## Zr₃AuZn₂ (P4/mmm)
DFT-PBEsol results
remark: without LO-TO splitting
highest optical phonon frequency at Γ: 185 1/cm

## Be₃Hg₂ZnS₆ (P3m1), -3.6% biaxial (0001) strain at constant perpendicular cell length
PET-OMat-S (machine-learned potential) results
remark: without LO-TO splitting
highest optical phonon frequency at Γ: 655 1/cm

## Li2LaRhO4 (P2/m)
SevenNet-l3i5 (machine-learned potential) results
formation energy from the elements: -1.85 eV per atom

## Cd₂Zn₃S₄Se (R3m)
AK13 results
hole effective mass (harmonic mean over directions): 0.591 m₀

## BaPtS (P6₃/mmc)
DFT-HSE06 results
calculated bandgap: 0.00 eV

## SrTiPt₂Ga (I-4m2)
DFT (LDA) results
electronic DOS in a window of about ±0.2 eV centered on the Fermi energy: 1.008 states/eV per atom

## YScIn2N4 (Cmmm)
DFT-r2SCAN results
formation energy from the elements: -0.96 eV per atom

## MgIn₂SiN₄ (I-42m)
DFT-PBEsol results
cell volume per atom: 12.9 Å³ per atom

## MgLa₂Y (P4mm)
SOGGA results
lowest zone-center optical phonon frequency (negative if imaginary): 68.02 1/cm

## Al6P5As (C222), +0.8% uniaxial strain along [010]
DFT-HSE06 results
calculated bandgap: 2.15 eV

## Tl2ZrF6 (P-3m1), at 5 GPa
DFT-r2SCAN results
(V − V_0)/V_0: -10.95 %

## ZrSeS₄ (P2/m)
optB88-vdW results
calculated minimum vertical band gap: 0.737 eV

## Ti₆IrSb (Pm-3)
rMS-RPBEl results
formation energy from the elements: -0.49 eV per atom

## GaAlSb₂ (Pmn2₁)
PET-OMat-S (machine-learned potential) results
lowest zone-center optical phonon frequency (negative if imaginary): 44.14 1/cm
average κ_L at 300 K: 23.83 W/m·K
average κ_L at 300 K (isotopically pure): 24.19 W/m·K

## SnSi2Ge3 (Cm), +1% biaxial strain in the (001) plane
DFT-HSE06 results
cell volume per atom: 23.9 Å³ per atom

## hexagonal FeGe (P6/mmm), +1.5% biaxial strain in the (10-10) plane
MACE-MPA-0 (machine-learned potential) results
lowest zone-center optical phonon frequency (negative if imaginary): 113.6 1/cm

## K₃La₃S₃TeSe₂ (Cm)
DFT (LDA) results
remark: doubtful: it includes the strain energy of another functional's geometry
enthalpy of mixing ΔH_mix from the R3m end members KLaSSe and KLaSTe: 4.780 meV atom⁻¹

## TiZr₃SSe₇ (P3m1), -0.5% equibiaxial strain in (0001)
r²SCAN+D3(BJ) results
calculated minimum vertical band gap: 0.395 eV

## MgAl₂TiO₆ (R3), uniaxial strain ∥ [0001]: -2.4%
MACE-MPA-0 (machine-learned potential) results
lowest zone-center optical phonon frequency (negative if imaginary): 233.4 1/cm

## zirconium oxide (ZrO₂) (P4₂/nmc), 15 GPa
DFT-PBEsol results
remark: without LO-TO splitting
highest optical phonon frequency at Γ: 705 1/cm
observed: ZrO2 (tetragonal, P42/nmc) at ambient pressure: highest zone-centre phonon = 648 cm⁻¹ (powder, Raman spectroscopy)

## InAl₂GaAs₂Sb₂ (Pm)
DFT-r2SCAN results
formation energy from the elements: -0.35 eV per atom

## Pd₂LiCd₅ (Cmmm)
r²SCAN+SOC results
cell volume per atom: 17.8 Å³ per atom

## In4NP3 (Pmm2)
DFT-PBEsol results
remark: without LO-TO splitting
highest optical phonon frequency at Γ: 482 1/cm

## LaRu2B2 (I4/mmm)
rMS-RPBEl results
cell volume per atom: 16.1 Å³ per atom

## Zr₂MoAu (P4/mmm)
r²SCAN+SOC results
cell volume per atom: 19.1 Å³ per atom

## SrZnWO₅ (C2/c)
r²SCAN+D3(BJ)-ATM results
lowest zone-center optical phonon frequency (negative if imaginary): -130.4 1/cm
orientationally averaged electronic relative permittivity ε_r,∞: 4.460
directionally averaged long-wavelength refractive index: 2.112

## ScNbSe₄ (P2/c)
DFT-PBEsol results
lowest zone-center optical phonon frequency (negative if imaginary): 33.77 1/cm

## Ba3SrCa2F6 (C2/m)
SG4 results
Debye temperature from elastic constants: 242.4 K

## Sr₂PtPd₃ (R-3m), +0.8% equibiaxial strain in (10-10)
DFT-r2SCAN results
electronic DOS in a window of about ±0.2 eV centered on the Fermi energy: 0.453 states/eV per atom
strain energy: 1.282 meV atom⁻¹
direction-averaged in-plane stress σ_ip (positive for tension): 1.239 GPa

## TiNi₂ (Cmcm), uniaxial strain ∥ [010]: +2%
MEAM (force field) results
remark: doubtful: it relaxed to a cell whose proportions differ from the given one's by over 8%
cell volume per atom: 12.9 Å³ per atom

## Cu₂GeSe₂Te (Imm2)
DFT-PBEsol results
cell volume per atom: 22.7 Å³ per atom

## copper(I) tetrathiophosphate (Cu₃PS₄) (Pmn2₁), -1.5% equibiaxial strain in (010)
r²SCAN+D3(BJ) results
lowest zone-center optical phonon frequency (negative if imaginary): 66.92 1/cm
orientationally averaged electronic relative permittivity ε_r,∞: 8.708
directionally averaged long-wavelength refractive index: 2.951